DFT results

RuCuO4 in Pnc2
functional: DFT-HSE06
formation energy: -0.59 eV/atom

MnP-type platinum monogermanide in Pnma
functional: DFT-r2SCAN
average interband ε2 from 800 to 2500 nm: 26.2
mean absorption cross section per unit volume of a small sphere in water at wavelengths from 700 to 1350 nm: 5.9 μm² per μm³
mean absorption cross section per unit volume of a small sphere in water at wavelengths from 400 to 700 nm: 11.4 μm² per μm³

M'-yttrium tantalate
functional: DFT-HSE06
calculated Eg^dir: 6.13 eV
calculated fundamental gap including spin–orbit effects: 5.68 eV
lab value: optical gap 5.1 eV (at an unstated temperature, from absorption and luminescence, on a powder); YTaO4 (C2/c): optical gap 5.0 eV (single crystal, absorption edge from Tauc plots of polarized transmittance)

Ba5Cr5O14 in P-3m1
functional: r2SCAN+U
calculated Eg^dir: 0.21 eV

LaGeH in Pnma, temperature: 300
functional: DFT-r2SCAN
remark: without scattering by electrons; metallic, and in good metals electrons carry most of the heat; the lattice part leaves out scattering by electrons, so may be too high
phonon thermal conductivity κph in the direction where it is highest, from the Boltzmann equation with r2SCAN at 300 K: 11.69 W m-1 K-1
isotropic average of the lattice thermal conductivity tensor at 300 K without isotopic disorder (phonon Boltzmann equation, r2SCAN meta-GGA): 8.31 W m-1 K-1
lattice thermal conductivity along the a axis at 300 K from the Boltzmann transport equation with r2SCAN: 7.16 W m-1 K-1
lattice contribution to the thermal conductivity along b at 300 K (Boltzmann transport, r2SCAN meta-GGA): 11.69 W m-1 K-1
κL along c at 300 K (r2SCAN-BTE): 4.82 W m-1 K-1

Zn3Zr3O in Fd-3m
functional: r2SCAN, with independent particles
thin-film extinction coefficient (k) at λ = 193 nm: 2.51
n_film(193 nm): 1.29
thickness for OD 3 at 193 nm: 44 nm

LiGa in Fd-3m
functional: DFT-r2SCAN
ρ(300 K) for 8 nm × 8 nm wire (r2SCAN, SOC-corrected where applicable): 158.2 μΩ-cm
Drude relaxation time at 300 K (r2SCAN, with any spin-orbit correction): 32.3 fs
electron-phonon resistivity at 77 K in the Ziman approximation: 6.12 μΩ-cm
unscreened free-carrier plasma energy (r2SCAN meta-GGA, any SOC correction included): 2.00 eV
phonon-limited TCR at 300 K (r2SCAN, including any SOC correction): 0.363 % per K
resistivity anisotropy ρ_max/ρ_min (r2SCAN, with any spin-orbit correction): 1.00

MoTaSe4 in P-6m2
functional: optB86b-vdW
net magnetic moment μ: 0.00 μB/atom